Computed values

Calculations on RhTeS$_{2}$ [C2/m] (biaxial ε$_{∥}$ = +0.8%, (001) plane) with HSE06 yield a calculated VBM–CBM gap of 0.00 eV. With HSE06, we obtain for GaB3As3Sb [P3m1] a calculated VBM–CBM gap of 0.56 eV. Calculations on SrSnO3 [Imma] with LDA yield a calculated VBM–CBM gap of 1.81 eV. Experiment gives SrSnO3 (Pnma) a band gap of 3.9 eV (powder, 295 K, UV-Vis-NIR reflectance). With rMS-RPBEl, we obtain for CdAu$_{2}$Al [P4/mmm] a calculated VBM–CBM gap of 0.00 eV. With r2SCAN, we obtain for WInO$_{4}$ [Cmmm] a calculated VBM–CBM gap of 0.00 eV. With HSE06, we obtain for MgZrF$_{6}$ [Fm-3m] a calculated VBM–CBM gap of 9.17 eV. Calculations on In$_{4}$AlGaP$_{2}$As$_{4}$ [Cm] with r²SCAN0 yield a calculated VBM–CBM gap of 1.71 eV. With SCAN, we obtain for Sr$_{2}$ZnO$_{3}$ [Immm] a calculated VBM–CBM gap of 2.74 eV. Calculations on K$_{2}$ZnSe$_{2}$ [Ibam] with HSE06 yield a calculated VBM–CBM gap of 3.14 eV. Experimentally, it has a band gap of 3.4 eV (powder, diffuse reflectance). With PBEsol+DMFT, we obtain for BaNiZnAs$_{2}$ [I-4m2] a calculated VBM–CBM gap of 0.00 eV. Calculations on Zr$_{3}$RuZn$_{2}$ [P4/mmm] with PBEsol+SOC yield a calculated VBM–CBM gap of 0.00 eV. Calculations on Si$_{2}$CGe [P-4m2] (uniaxial strain ε = -1.5% along [100]) with r²SCAN+SOC yield a calculated VBM–CBM gap of 0.00 eV.